Calculated properties

| formula | space group | case | theory | remark | result | measured |
|---|---|---|---|---|---|---|
| YFeTl5 | I4/mmm | - | HSE06 | - | magnetic moment 0.00 μB per atom | - |
| tantalum nitride (Ta3N5) | No. 63 | - | r²SCAN | - | lattice constant a 3.880 Å; lattice constant b 10.28 Å; lattice constant c 10.31 Å; density 9.902 g/cm³; mean distance to the nearest neighbour 1.998 Å; shortest distance from N to its first shell of neighbours 1.951 Å | a = 3.886, b = 10.212, c = 10.262 Å (diffraction, on the paper's own axes), density 9.85 g/cm³ |
| Cl3Si | No. 148 | -2.4% biaxial (0001) strain at constant perpendicular cell length | rev-vdW-DF2 | - | energy relative to the unstrained cell 3.520 meV/atom; mean in-plane stress, positive in tension -0.713 GPa | - |
| Br2Cl4Cs2Te | No. 139 | - | WC | doubtful: it includes the strain energy of another functional's geometry | formation energy -1.34 eV per atom | - |
| SrHfTeO6 | P312 | - | GGA-PBEsol | - | elastic constant C33 94.19 GPa; elastic constant C44 38.88 GPa; Poisson's ratio (Hill average) 0.298; longitudinal speed of sound in a polycrystal 4.991 km/s; transverse speed of sound in a polycrystal 2.679 km/s; elastic Debye temperature 363.9 K | - |
| AsS2 | No. 12 | ε_[010] = +1%, uniaxial | rev-vdW-DF2 | doubtful: the cell may not be fully relaxed | electron effective mass 0.43 electron masses | - |
| intermetallic Nb2MoNi | No. 225 | using the Nb2MoRu cell parameters | r²SCAN | doubtful: the cells may be in different spin or electronic states, so their differences needn't come from the stated change | bulk modulus 167 GPa | - |
| intermetallic ScMn2 | No. 227 | using the ScOs2 cell parameters | HSE06 | - | theoretical band gap 0.00 eV | - |
| CGe3Si2 | No. 156 | ε_[0001] = +1.5%, uniaxial | GFN1-xTB (tight binding) | - | volume 19.9 Å³ per atom | - |
| intermetallic FeCo2Ni | No. 139 | - | PET-OMat-S (machine-learned potential) | - | elastic constant C44 126.1 GPa; Poisson's ratio (Hill average) 0.290; longitudinal speed of sound in a polycrystal 5.681 km/s; transverse speed of sound in a polycrystal 3.090 km/s; elastic Debye temperature 460.7 K | - |
| intermetallic Ta7Cu6 | No. 166 | +1% isotropic strain within the (0001) plane | ADP (force field) | - | energy relative to the unstrained cell 2.597 meV/atom; mean in-plane stress, positive in tension 2.659 GPa | - |
| cesium chromium bromide (Cs2CrBr6) | No. 225 | ε_[110] = +3%, uniaxial | MS-B86bl | - | magnetic moment 0.25 μB per atom | - |
| intermetallic Ta3Pd | No. 63 | - | PET-OMat-S (machine-learned potential) | - | bulk modulus 191 GPa | - |
| intermetallic Mn2CoPt | No. 123 | - | GGA-PBEsol | - | density 11.66 g/cm³; mean distance to the nearest neighbour 2.565 Å; lattice constant a 4.111 Å; lattice constant c 3.068 Å; mean distance from the Pt site to its 12 nearest neighbours 2.679 Å | - |
| barium zirconium arsenide (BaZrAs2) | No. 194 | +1% biaxial (10-10) strain at constant perpendicular cell length | HSE06 | - | theoretical band gap 0.00 eV | - |
| barium tin chloride (BaSnCl4) | No. 123 | - | GGA-PBEsol | - | elastic constant C13 25.05 GPa; elastic constant C33 68.89 GPa; elastic constant C44 6.26 GPa; Poisson's ratio (Hill average) 0.366; longitudinal speed of sound in a polycrystal 3.765 km/s; transverse speed of sound in a polycrystal 1.732 km/s | - |
| As3Hf8Ni4P | No. 8 | -0.75% isotropic strain within the (001) plane | r²SCAN | - | longest distance from Ni to its first shell of neighbours 3.027 Å; strain normal to the (001) plane 0.661 % | - |
| FMg6NSiSn | No. 216 | ε_[111] = -1.6%, uniaxial | r²SCAN | - | energy relative to the unstrained cell 1.585 meV/atom; uniaxial stress, positive in tension -1.971 GPa | - |
| intermetallic MnFe5Ga4 | No. 123 | - | PET-OMat-S (machine-learned potential) | - | elastic constant C44 108.2 GPa; Poisson's ratio (Hill average) 0.339 | - |
| intermetallic WCu3 | No. 59 | using the WNi3 cell parameters | EAM (force field) | doubtful: it relaxed to a cell whose proportions differ from the given one's by over 8% | bulk modulus 209 GPa | - |
| BrH3NNa | No. 4 | - | r²SCAN | - | hole mass (harmonic mean over directions) 3.527 m_e | - |
| intermetallic Sc2CoRh3Sn2 | No. 69 | ε_[100] = +3%, uniaxial | HSE06 | - | density of states within about 0.2 eV of the Fermi level 0.368 states/eV per atom | - |
| intermetallic Nb3Au2 | No. 139 | +0.5% isotropic strain within the (001) plane | r²SCAN | - | volume 17.8 Å³ per atom | unstrained Nb3Au2 (I4/mmm): volume 17.34 Å³/atom (diffraction) |
| potassium indium titanium chloride (KIn2TiCl6) | No. 146 | ε_[1-100] = -1%, uniaxial | HSE06 | - | magnetic moment 0.10 μB per atom | - |